Calculated properties

1. Ta2MoSe4Te2 in P3m1: r²SCAN+rVV10 V/N 24.1 Å^3/atom
2. Ti<sub>2</sub>W<sub>5</sub> in C2/m, monoclinic: HSEsol+SOC near-Fermi-level density of states (DOS, window half-width ≈ 0.2 eV) 0.663 states/eV per atom
3. HfSeH2 in R3m: HSE bulk modulus B<sub>0</sub> 113 GPa
4. Y<sub>4</sub>Ir<sub>7</sub>Pb<sub>6</sub> in Im-3m, cubic: r²SCAN V/N 20.5 Å^3/atom
5. WCrPt<sub>6</sub> in Pmm2, orthorhombic: PBEsol+DMFT largest long-lived d-shell local moment in the paramagnetic state 3.501 μ_B, largest equal-time local magnetic moment of any d shell 3.759 μ_B
6. ordered Si<sub>0.375</sub>Ge<sub>0.625</sub> in R3m, rhombohedral, biaxially strained by -1.5% in the (0001) plane: B3PW91 computed smallest direct gap 1.894 eV
7. NbWCoCu in Pmm2, orthorhombic: WC computed band gap E<sub>g</sub> 0.00 eV
8. Co<sub>2</sub>B in I4/mcm, tetragonal, ferromagnetic: N12 near-Fermi-level density of states (DOS, window half-width ≈ 0.4 eV) 1.115 states/eV per atom, spin polarization near the Fermi level -47.71 %, largest local spin magnetic moment μ<sub>spin</sub> 0.868 μ_B; vs experiment: Co2B (tetragonal CuAl2-type, I4/mcm): ordered moment = 0.8 μB (for Co)
9. Er<sub>3</sub>Gd<sub>2</sub>Sn<sub>2</sub>P in Amm2, orthorhombic: PBE+U formation energy per atom -0.78 eV per atom
10. BaAu<sub>2</sub>As<sub>2</sub> in P2<sub>1</sub>/m, monoclinic: r²SCAN+rVV10 (remark: doubtful: it includes the strain energy of another functional's geometry) formation energy per atom -0.64 eV per atom
11. CoCu<sub>5</sub> in P4/mmm, tetragonal: MACE-MPA-0 (machine-learned potential) bulk modulus B<sub>0</sub> 138 GPa
12. monoclinic NbTe<sub>2</sub>, biaxially strained by +1.5% in the (010) plane: MS-B86bl near-Fermi-level density of states (DOS, window half-width ≈ 0.2 eV) 0.408 states/eV per atom
13. Sr<sub>3</sub>SnS<sub>4</sub> in Pm-3m, cubic: r²SCAN elastic constant C<sub>44</sub> 23.11 GPa, polycrystalline Poisson's ratio ν (Hill average) 0.251, polycrystalline P-wave velocity 4.981 km/s, shear sound speed (polycrystalline) 2.871 km/s, elastic-constant Debye temperature T<sub>D</sub> 316.8 K
14. YScGa<sub>6</sub> in P4/mmm, tetragonal: GGA-PBEsol V/N 17.6 Å^3/atom
15. Nb<sub>3</sub>TaC<sub>3</sub> in R3m, rhombohedral: WC near-Fermi-level density of states (DOS, window half-width ≈ 0.2 eV) 0.393 states/eV per atom
16. ordered Hf<sub>0.5</sub>Ti<sub>0.5</sub>O<sub>2</sub> in P-42<sub>1</sub>m, tetragonal, biaxially strained by +1% in the (001) plane: GGA-PBEsol (remark: doubtful) electron effective mass 3.01 m_e
17. TiZr<sub>3</sub>S<sub>6</sub>Se<sub>2</sub> in R-3m, rhombohedral: r²SCAN VRH shear modulus G 29.63 GPa, Young's modulus E in the Hill approximation 73.10 GPa, elastic constant C<sub>11</sub> 83.34 GPa, elastic constant C<sub>12</sub> 24.72 GPa, elastic constant C<sub>13</sub> 23.82 GPa
18. Sc<sub>4</sub>Ag<sub>2</sub>CuAl in R-3m, rhombohedral: HSE03 lowest zone-center optical phonon frequency (negative if imaginary) 65.74 cm^-1
19. Hf<sub>6</sub>CdBi<sub>2</sub> in P-62m, hexagonal: SevenNet-l3i5 (machine-learned potential) (remark: doubtful: it relaxed to a cell whose proportions differ from the given one's by over 8%) elastic constant C<sub>44</sub> 42.81 GPa, polycrystalline Poisson's ratio ν (Hill average) 0.394, polycrystalline P-wave velocity 3.341 km/s, shear sound speed (polycrystalline) 1.397 km/s, elastic-constant Debye temperature T<sub>D</sub> 166.3 K
20. Ba<sub>2</sub>RuBiO<sub>6</sub> in Fm-3m, cubic: MVS (remark: not the ground state) electron effective mass 1.67 m_e
21. C<sub>10</sub>H<sub>6</sub>N<sub>4</sub>O<sub>4</sub> in Fmmm, orthorhombic, 1.5 GPa: r²SCAN+D3(BJ) V/N 8.8 Å^3/atom; vs experiment: C10H6N4O4 (Fmmm) at ambient pressure: volume = 9.86 Å³/atom (293 K, diffraction)
22. In<sub>5</sub>Ga<sub>3</sub>Sb<sub>4</sub>As<sub>4</sub> in R3m, rhombohedral: r²SCAN density ρ 5.507 g/cm³, ⟨d<sub>NN</sub>⟩ 2.629 Å, lattice parameter a 4.369 Å, length of lattice vector c 85.91 Å, avg. NN distance at the Sb site (4 neighbors) 2.748 Å
23. MoWRu<sub>2</sub>Ni<sub>4</sub>Si<sub>10</sub> in C2, monoclinic: OFR2 near-Fermi-level density of states (DOS, window half-width ≈ 0.4 eV) 0.374 states/eV per atom
24. Pd2S3 in R-3m: r²SCAN+rVV10 elastic constant C<sub>33</sub> 94.08 GPa, elastic constant C<sub>44</sub> 43.92 GPa, polycrystalline Poisson's ratio ν (Hill average) 0.302
25. Cs2RbRhO6 in Fm-3m: r²SCAN V/N 19.2 Å^3/atom
26. Co2NiAg in P21/m: EAM (force field) bulk modulus B<sub>0</sub> 143 GPa
27. C<sub>6</sub>H<sub>12</sub> in P2<sub>1</sub>/c, monoclinic: HSE06+D3 computed smallest direct gap 8.260 eV
28. BiGaAs<sub>2</sub> in R3m, rhombohedral: mBEEF (remark: doubtful: it includes the strain energy of another functional's geometry) formation energy per atom 0.08 eV per atom
29. Pb<sub>2</sub>CoVO<sub>6</sub> in Fm-3m, cubic, lattice fixed to that of Pb<sub>2</sub>CoNbO<sub>6</sub>: r²SCAN avg. NN distance at the V site (6 neighbors) 1.898 Å
30. TiVO<sub>4</sub> in Pmc2<sub>1</sub>, orthorhombic: r²SCAN lattice parameter a 2.947 Å, lattice constant b 4.835 Å, length of lattice vector c 9.239 Å, density ρ 4.107 g/cm³, ⟨d<sub>NN</sub>⟩ 1.843 Å
31. LaSc<sub>3</sub>As<sub>4</sub>Te<sub>4</sub> in Pm, monoclinic: HSE computed band gap E<sub>g</sub> 0.35 eV
32. CrRh<sub>2</sub>Te<sub>4</sub> in C2/m, monoclinic: GGA-PBEsol shortest bond length from Rh to its first coordination sphere 2.632 Å, maximum distance from Rh to its first-shell neighbors 2.762 Å